Q: What does PBE give for Rh?
A: The bulk modulus is 260 GPa.
Measurements on Rh (Fm-3m) find a bulk modulus of 264 GPa (fcc, ultrasound).

Task: estimate the PBE result for PdFe (C2/m).
Answer: net spin moment 1.60 μ_B/atom
Experimentally, PdFe (disordered fcc, Fm-3m) has a saturation moment per atom of 1.5 μB (298 K, atomically disordered).

Task: estimate the PBEsol result for Sr4Bi3 (I-43d) (ε_[111] = +2.4%, uniaxial) (remark: doubtful).
Answer: average DOS within approximately ±0.4 eV of the Fermi level 0.545 states/eV per atom

Q: What does revTPSS give for ordered Zr0.5Hf0.5N (P4/mmm)?
A: The average DOS within approximately ±0.2 eV of the Fermi level is 0.316 states/eV per atom and the mean carrier speed at the Fermi energy is 9.942 10⁵ m/s.

Q: What does LDA give for SnCd3Se2Te2 (P4mm) (biaxial ε∥ = +3%, (001) plane)?
A: The atomic volume is 26.3 A^3/atom.

Task: estimate the PBE+D3 result for AlGaNSb (Pc) (remark: doubtful: it includes the strain energy of another functional's geometry).
Answer: formation energy -0.32 eV/atom

Task: estimate the LAK result for Li7TaSe6 (R3) (remark: doubtful).
Answer: average electron effective mass 0.72 m₀

Q: What does PBEsol give for Ge3Si (P-4m2) (-3% biaxial strain in the (100) plane)?
A: The unit cell dimension c is 5.441 Å, the density ρ is 4.806 g/cm3, the nearest-neighbor distance averaged over all atoms is 2.384 Å, the shortest center-to-vertex distance in the Si coordination polyhedron is 2.366 Å, the longest Si–neighbour distance in the first coordination sphere is 2.398 Å and the out-of-plane strain normal to (100) is 1.829 %.